Calculations on BiLu₂AsO₈ (No. 5) (same cell size and shape as Lu₂BiSbO₈) with BLYP yield a calculated minimum direct band gap of 1.349 eV. Calculations on Pb4CdS3Se2 (I4mm) (on the lattice of Pb4MgS3Se2) with vdW-DF3-opt1 (remark: doubtful: the gap is so narrow that the bands may be crossed or inverted) yield a calculated minimum direct band gap of 0.439 eV. With HSE06 hybrid DFT, we obtain for zincblende beryllium oxide ((001)-plane biaxial strain: +1.5%) a calculated minimum direct band gap of 9.210 eV. Experimentally, unstrained BeO (wurtzite, P63mc) has a band gap of 10.6 eV. With r2SCAN+D3(BJ), we obtain for sulfur trioxide (No. 14) (+3% [001]/[010] shear strain) a calculated minimum direct band gap of 6.270 eV. With SCAN0, we obtain for Ga₂Se₅ (No. 87) a calculated minimum direct band gap of 3.191 eV. Calculations on Sr3CaS4 (Cmmm) with sX-LDA yield a calculated minimum direct band gap of 2.931 eV. Calculations on ordered Al₀.₂₅Ga₀.₇₅N (No. 25) with TASK yield a calculated minimum direct band gap of 3.501 eV. In the lab, Al0.25Ga0.75N (alloy, P63mc) shows a band gap of 3.95 eV (film, 106 nm, 300 K, spectroscopic ellipsometry). With optB88-vdW, we obtain for scheelite-type LuVO4 (I41/a) (+0.5% biaxial strain in the (110) plane) a calculated minimum direct band gap of 2.549 eV. Experiment gives unstrained LuVO4 (I41/amd) a band gap of 3.79 eV (normal-incidence reflectance maximum). Calculations on TiSnS₂Se₂ (No. 156) with HSE06 hybrid DFT yield a calculated minimum direct band gap of 0.876 eV. With GW (G0W0@r2SCAN), we obtain for CuBiO₂ (No. 194) (same cell size and shape as YCuO₂) a calculated minimum direct band gap of 2.174 eV. Calculations on LaZnPO (R-3m) (-4.5% uniaxial strain along [11-20]) with DFT-LDA yield a calculated minimum direct band gap of 0.956 eV. In the lab, unstrained LaZnPO (P4/nmm) shows a band gap of 1.5 eV (approximate). Calculations on zincblende zinc sulfide with DD-PBE0 yield a calculated minimum direct band gap of 3.393 eV. In experiments on it, the band gap is 3.6 eV (sphalerite). With DFT (PBEsol), we obtain for SnPb₂STe₂ (No. 156) (external pressure of 3 GPa) (remark: doubtful: the gap is so narrow that the bands may be crossed or inverted) a calculated minimum direct band gap of 0.130 eV. Calculations on ordered ZnS₀.₈Se₀.₂ (No. 160) with HSE06 hybrid DFT yield a calculated minimum direct band gap of 2.744 eV. With HSE06 hybrid DFT, we obtain for Ge₅Si (No. 119) ((001)-plane biaxial strain: +0.8%) a calculated minimum direct band gap of 0.978 eV, an E(ε) − E(0) of 0.674 meV atom⁻¹ and a mean in-plane stress (negative in compression) of 1.119 GPa. Calculations on MgGaInO₄ (No. 160) with GW (G0W0@r2SCAN) yield a calculated minimum direct band gap of 4.038 eV. With DD-r2SCANH, we obtain for ZrS2 (P63mc) (+3.6% uniaxial strain along [0001]) a calculated minimum direct band gap of 2.674 eV. With HSE06 hybrid DFT, we obtain for ordered In₀.₇₅Al₀.₂₅P₀.₂₅As₀.₇₅ (No. 25) (external pressure of 2 GPa) a calculated minimum direct band gap of 1.210 eV. Calculations on AgYSr₂Se₄ (No. 10) (external pressure of 4 GPa) with HSE06 hybrid DFT yield a calculated minimum direct band gap of 2.031 eV. Calculations on InZnCuSe₃ (No. 8) with HISS yield a calculated minimum direct band gap of 1.482 eV and a directional harmonic mean hole mass ⟨1/m_h*⟩⁻¹ of 0.337 m₀. With PBEsol+D3(BJ), we obtain for HOF (P212121) a calculated minimum direct band gap of 3.416 eV. Calculations on Li2H4O2BrI (Pmm2) (-1% uniaxial strain along [001]) with DD-RSH-CAM yield a calculated minimum direct band gap of 6.538 eV. With HSE06 hybrid DFT, we obtain for ScGaAl2N4 (Cmmm) a calculated minimum direct band gap of 3.584 eV. With DD-r2SCANH, we obtain for Lu₃O₄Br (No. 123) a calculated minimum direct band gap of 3.886 eV.